TaW2VP4 (space group C2) by revTPSS → density of states within about 0.2 eV of the Fermi energy 0.470 states/eV per atom
HfSnS4 (space group P3m1), +1.5% biaxial strain in the (0001) plane, other dimensions held by MACE-MPA-0+D3(BJ) (machine-learned potential) → energy relative to the unstrained structure 5.600 meV per atom, direction-averaged in-plane stress σip (positive for tension) 2.626 GPa
Mg4GaNbO8 (space group F-43m) by HSE06 → theoretical smallest valence-to-conduction band gap at the same k-point 5.124 eV
tetragonal Sn5S4Se (space group I4/mmm), with the lattice vectors of Pb5S4Se by HSE06 → theoretical E_gap 0.24 eV [lab value: SnS0.8Se0.2 (alloy, orthorhombic, Pnma): smallest direct gap = 1.2 eV (film, UV-Vis transmission)]
hexagonal Mn2CSb (space group P63/mmc) by mBEEF → magnetic moment 1.28 μB/atom
trigonal Ge6SSeTe4 (space group P3m1), (0001)-plane biaxial strain: -2% by r²SCAN+rVV10 → theoretical smallest valence-to-conduction band gap at the same k-point 0.725 eV
2H-silicon carbide (space group P63mc), uniaxial strain ε = +2.4% along [1-100] by SCAN+rVV10 → energy relative to the unstrained structure 9.192 meV per atom, uniaxial stress σ (positive in tension) 11.91 GPa
tetragonal lanthanum cobalt nickel phosphide (LaCoNiP2) (space group I-4m2), (001)-plane biaxial strain: -1% by HSE12 (remark: doubtful: it relaxed to a cell whose proportions differ from the given one's by over 8%) → volume 15.9 Å³ per atom
tetragonal beryllium sulfide (BeS) (space group P42/mnm) by HSE06 (remark: doubtful: it includes the strain energy of another functional's geometry) → energy relative to wurtzite 50.55 meV per atom
CdSnO3 (space group P21/m), -1.5% uniaxial strain along [010] by r²SCAN+D3(BJ) → theoretical smallest valence-to-conduction band gap at the same k-point 1.423 eV [lab value: unstrained CdSnO3 (Pnma): band gap = 3.0 eV (powder)]
cubic barium magnesium nitride (Ba3MgN) (space group Pm-3m) by PBEsol → wavenumber of the lowest-lying optical phonon at the Brillouin zone centre (negative if imaginary) -200.9 1/cm
triclinic niobium titanium tin sulfide (Nb2TiSnS8) (space group P-1), uniaxial strain ε = -1.5% along [001] by r²SCAN+D3(BJ) → lattice constant a 6.734 Å, b 6.791 Å, cell length c 6.922 Å, calculated density 4.103 g cm⁻³, mean nearest-neighbour (NN) spacing 2.462 Å, shortest S–neighbor distance in the first coordination shell 2.434 Å
rhombohedral barium lanthanum oxide (Ba3La4O9) (space group R3) by r²SCAN+D3(BJ) (remark: doubtful: it includes the strain energy of another functional's geometry) → formation energy per atom -3.33 eV/atom
monoclinic MgCuAl4 intermetallic (space group C2/m), with the lattice vectors of MgAgAl4 by r2SCAN → density of states within about 0.2 eV of the Fermi energy 0.366 states/eV per atom
rhombohedral rubidium bismuth fluoride (Rb3BiF6) (space group R3) by r²SCAN+D3(BJ) (remark: doubtful: it includes the strain energy of another functional's geometry) → formation energy per atom -2.84 eV/atom
tetragonal ruthenium zirconium germanide (Ru2ZrGe) (space group P4/mmm) by rev-vdW-DF2 → density of states within about 0.4 eV of the Fermi energy 0.269 states/eV per atom
tetragonal Ru2Al3 intermetallic (space group I4/mmm) by PBEsol → ρλ along the c-axis 30.20 10⁻¹⁶ Ω m²
Y6Al2O (space group Fm-3m) by r2SCAN → bulk modulus K 66 GPa
hexagonal Ti3Ga intermetallic (space group P63/mmc), with the lattice vectors of Ti3Sn by PBEsol (remark: without LO-TO splitting) → highest Γ-point phonon frequency 249 1/cm
Na2TlPO4 (space group I-42m) by HSE06 → theoretical smallest valence-to-conduction band gap at the same k-point 4.775 eV
tetragonal indium vanadate (InVO4) (space group I41/a) by HSE06 → formation energy per atom -2.04 eV/atom
trigonal Al3AsSb2 (space group P3m1), (0001)-plane biaxial strain: -2.4% by LDA → energy relative to the unstrained structure 12.93 meV per atom, direction-averaged in-plane stress σip (positive for tension) -3.378 GPa
LiTl2AlF6 (space group Fm-3m) by DD-RSH-CAM+SOC → theoretical smallest valence-to-conduction band gap at the same k-point 6.938 eV
tetragonal magnesium tin nitride (MgSnN2) (space group I-42d) by PET-OMAD-S (machine-learned potential) → wavenumber of the lowest-lying optical phonon at the Brillouin zone centre (negative if imaginary) 159.4 1/cm